Crystal	Space group	Case	Method	Remark	Volume [Å³ per atom]	observed
Pb4H6Cl10Si4	P-1, triclinic	at 3 GPa	PET-MAD-S 1.6+D3(BJ) (machine-learned potential)	-	21	-
IrGe	Pnma, orthorhombic	-	vdW-DF2	-	18	volume 15.37 Å³/atom (diffraction)
Sr3Zn2Sn2	Immm, orthorhombic	+3% biaxial strain in the (001) plane	SevenNet-0 (machine-learned potential)	-	32	-
FeMn	R-3m	-	PBEsol	not the ground state; doubtful	10	-
Ba4AsS3	Pm-3m, cubic	-	PBEsol	-	33	-
Mg2GdAg	I4/mmm	at 3 GPa	r2SCAN	-	21	-
Sc4RuCo	P4/mmm, tetragonal	+1.5% biaxial strain in the (001) plane	PBEsol	-	19	-
Ti3Cu2Al	P4/mmm	-	PBEsol	-	14	-
NaCdI3	R-3, rhombohedral	+1% biaxial strain in the (0001) plane	r2SCAN	-	37	-
Ta2NbIr3In3	Amm2	-	r2SCAN	-	17	-
Li3MgCd4	P-4m2, tetragonal	-	PBEsol	-	18	-
TaNbN	Cm, monoclinic	-0.75% biaxial strain in the (001) plane	PET-OMAD-S (machine-learned potential)	-	13	-
Na2In2S3Te	C2	-	PBEsol	-	28	-
Cs4Se2TeS3	P1	P1 order with 25% unlike pairs	PBEsol	-	36	-
Mn3Al5	Cmmm	-	SevenNet-0 (machine-learned potential)	doubtful: it relaxed to a cell whose proportions differ from the given one's by over 8%	13	-
As2WTe3	P-3m1, trigonal	-	rev-vdW-DF2	-	25	-